* rock-salt niobium carbide: PBEsol electronic DOS in a window of about ±0.2 eV centered on the Fermi energy 0.361 states/eV per atom, Fermi-surface average of vF 8.190 10⁵ m/s, direction-averaged Drude plasma frequency 7.586 eV, ⟨ρλ⟩ (orientational average) 7.063 10⁻¹⁶ Ω m²
* C40 vanadium disilicide (P6₄22): PBEsol electronic DOS in a window of about ±0.2 eV centered on the Fermi energy 0.583 states/eV per atom, Voigt–Reuss–Hill shear modulus 157.5 GPa, E_Hill 369.4 GPa, elastic modulus C11 394.9 GPa, elastic modulus C12 62.10 GPa, elastic modulus C13 79.37 GPa [lab value: shear modulus = 147.9 GPa (single crystal, Hill average of measured single-crystal elastic constants), Young's modulus = 331 GPa, C11 = 357.8 GPa (experimental value quoted from Chu et al. 1996), C12 = 50.6 GPa (experimental value quoted from Chu et al. 1996), C13 = 68.1 GPa (experimental value quoted from Chu et al. 1996)]
* A15 V₃Sn (Pm-3n): PBEsol electronic DOS in a window of about ±0.2 eV centered on the Fermi energy 1.447 states/eV per atom
* Hf (Fm-3m): PBE electronic DOS in a window of about ±0.2 eV centered on the Fermi energy 1.492 states/eV per atom, Fermi-surface average of vF 4.469 10⁵ m/s, direction-averaged Drude plasma frequency 6.187 eV, ⟨ρλ⟩ (orientational average) 6.315 10⁻¹⁶ Ω m²
* LiCoTe₂ (R-3m): PBE electronic DOS in a window of about ±0.2 eV centered on the Fermi energy 0.490 states/eV per atom, Fermi-surface average of vF 2.652 10⁵ m/s
* ZrRuNiSi2 (I-4m2): AM05 electronic DOS in a window of about ±0.2 eV centered on the Fermi energy 0.473 states/eV per atom
* TiNbN (P3m1): LDA electronic DOS in a window of about ±0.2 eV centered on the Fermi energy 0.339 states/eV per atom, Fermi-surface average of vF 2.808 10⁵ m/s
* fcc palladium, pressurized to 6 GPa: PBEsol electronic DOS in a window of about ±0.2 eV centered on the Fermi energy 2.070 states/eV per atom, Fermi-surface average of vF 3.070 10⁵ m/s, direction-averaged Drude plasma frequency 7.681 eV, ⟨ρλ⟩ (orientational average) 3.963 10⁻¹⁶ Ω m² [lab value: Pd (Fm-3m) at ambient pressure: plasma energy = 5.67 eV (from infrared Drude fit, optical)]
* face-centered cubic lithium: revPBE electronic DOS in a window of about ±0.2 eV centered on the Fermi energy 0.499 states/eV per atom, Fermi-surface average of vF 8.051 10⁵ m/s
* delta-Al₃Ni₂, pressurized to 6 GPa: LDA electronic DOS in a window of about ±0.2 eV centered on the Fermi energy 0.245 states/eV per atom
* LaPt₂ (Fd-3m), constrained to the YPt₂ lattice: PBEsol electronic DOS in a window of about ±0.2 eV centered on the Fermi energy 0.365 states/eV per atom, direction-averaged Drude plasma frequency 3.098 eV, ⟨ρλ⟩ (orientational average) 22.70 10⁻¹⁶ Ω m²
* hexagonal vanadium diboride, [11-20] axis strained uniaxially by +0.75%: PBEsol electronic DOS in a window of about ±0.2 eV centered on the Fermi energy 0.392 states/eV per atom, Fermi-surface average of vF 5.026 10⁵ m/s, direction-averaged Drude plasma frequency 6.178 eV, ⟨ρλ⟩ (orientational average) 7.024 10⁻¹⁶ Ω m², total energy per atom referenced to zero strain 0.872 meV per atom, applied uniaxial stress (σ > 0 for tension) 4.840 GPa